DFT results

Co$_2$SiWO$_7$ (Cm) by DFT-PBE -> magnetic moment per atom 0.55 μ_B/atom
CrVBr$_6$, two-dimensional crystal by DFT-HSE06 -> magnetic moment per atom 0.62 μ_B/atom
Li2Fe2PAs (P4mm), spins alternating (100) planes by DFT-PBEsol -> magnetic moment per atom 0.00 μ_B/atom
CrNbS4 (Cmmm), +2% uniaxial strain along [001] by DFT (LDA) -> magnetic moment per atom 0.38 μ_B/atom
Fe4Co3Pd (Im-3m) by DFT (LDA) -> magnetic moment per atom 2.04 μ_B/atom
FeAs (P63/mmc) by DFT-PBEsol -> magnetic moment per atom 0.47 μ_B/atom
PrB$_6$ (Pm$\bar{3}$m) by r2SCAN+rVV10 -> magnetic moment per atom 0.34 μ_B/atom
ZnCoO$_2$ (P$\bar{6}$m2) by DFT-r2SCAN -> magnetic moment per atom 0.75 μ_B/atom
cubic FeBaO$_3$ (Pm$\bar{3}$m), spins alternating (110) planes by DFT-PBE -> magnetic moment per atom 0.00 μ_B/atom; vs observed: FeBaO3 (cubic perovskite, Pm-3m): saturation moment per atom 0.7 μB (powder, in a saturating field, magnetisation)
VAsBr (P3m1) by DFT (LDA) -> magnetic moment per atom 0.00 μ_B/atom
Fe5Co2MnNi2 (P4/mmm), at 6 GPa by DFT-r2SCAN -> magnetic moment per atom 2.21 μ_B/atom
ZnMnCd$_2$Te$_4$ (Cm), +3% uniaxial strain along [100], other dimensions held by DFT-PBEsol -> magnetic moment per atom 0.62 μ_B/atom